Compound & Symmetry & Case & Functional & V/N [Å3/atom] & measured \\
\hline
SiC & No. 115 & -0.5% (001) biaxial strain & GFN1-xTB (tight binding) & 11.3 & unstrained SiC (R3m): volume 10.33 Å³/atom (diffraction) \\
calcium manganese oxide (CaMn2O5) & No. 59 & - & SevenNet-0 (machine-learned potential) & 10.8 & - \\